Compound & Space group & experiment & Functional & Volume per atom [Å^3/atom] \\
\hline
Y₄Hf₂TiSnO₁₄ & C2/m, no. 12 & - & r2SCAN meta-GGA & 12.6 \\
HfNbW₄Zr₂Si₈ & Pm, no. 6 & - & PET-OMat-S (machine-learned potential) & 15.6 \\
TaNbO₅ & Pmc2₁, no. 26 & - & r2SCAN meta-GGA & 17.3 \\
Sn₂Sc₂Te₅ & Cm, no. 8 & - & DFT (PBE) & 32.2 \\
LiBiO₃ & R3̄, no. 148 & - & DFT (PBE) & 13.1 \\
Ge4Si3C & R3m & - & DFT (PBEsol) & 18.8 \\
Si₂SnC & P31m, no. 157 & - & PET-MAD-S 1.6 (machine-learned potential) & 17.2 \\
Mg₂PtSi & P6₃/mmc, no. 194 & volume 16.73 Å³/atom (diffraction) & PET-OMat-S (machine-learned potential) & 17.2 \\
ordered In₀.₅Al₀.₅N & P3m1, no. 156 & - & PET-OMAD-S (machine-learned potential) & 12.9 \\
LaRu3B2 & P6/mmm & volume 13.63 Å³/atom (diffraction) & MACE-MPA-0 (machine-learned potential) & 14.0 \\
NbMnGe & P6̄2m, no. 189 & volume 14.94 Å³/atom (diffraction) & DFT-LDA & 13.7 \\
ZrS2 & P21/c & - & MACE-MPA-0 (machine-learned potential) & 20.5 \\
Ge₂Bi₂S₂Te₃ & Cm, no. 8 & - & DFT-LDA & 28.0 \\
wurtzite MgSe & P6₃mc, no. 186 & - & DFT-LDA & 25.9 \\
MgTe & Fm-3m & MgTe (P63mc): volume 33.00 Å³/atom (diffraction) & DFT (PBE) & 26.7 \\
ordered Cd₀.₇₅Zn₀.₂₅Te₀.₇₅Se₀.₂₅ & Amm2, no. 38 & - & DFT (PBEsol) & 31.1 \\